Calculated properties

According to r2SCAN, FeW (space group Pm-3m) has an energy of formation of 0.24 eV per atom.
According to r²SCAN+rVV10, rock-salt NaCl has an energy of formation of -2.15 eV per atom. In experiments on it, the formation enthalpy is -411 kJ/mol (298 K, thermochemical table).